First-principles data

- Zn3Cu2PtZr3 [P-62m, hexagonal]: r2SCAN (remark: doubtful: it relaxed to a cell whose proportions differ from the given one's by over 8%) bulk modulus 137 GPa
- Tl3GaO4Cl4 [Fmm2]: r²SCAN+D3(BJ) mean distance from Ga to its 6 nearest neighbours 2.149 Å
- KBiW2O8 (potassium bismuth tungstate) [I-4, tetragonal]: HSE06 theoretical smallest direct gap 4.718 eV
- TeO2 (tellurium dioxide) [Pmc21, orthorhombic]: r²SCAN+D3(BJ) (remark: without LO-TO splitting) highest zone-center phonon 798 cm⁻¹; vs measured: TeO2 (P43212): highest zone-centre phonon = 786 cm⁻¹ (single crystal, 85 K, Raman scattering)
- SnSi3Ge3C [Cm, monoclinic]: HSE06 formation energy 0.32 eV per atom
- La2AuAg3 [Pmm2], at 4 GPa: vdW-DF-cx theoretical band gap 0.00 eV
- BiIn2Ni4Ti4Sb [I-4, tetragonal], -1.5% equibiaxial strain in (001), other strain components zero: PBEsol theoretical smallest direct gap 0.422 eV
- Ga4N2PAs [Pm]: r2SCAN lowest optical phonon at the zone centre (negative if imaginary) 69.21 cm⁻¹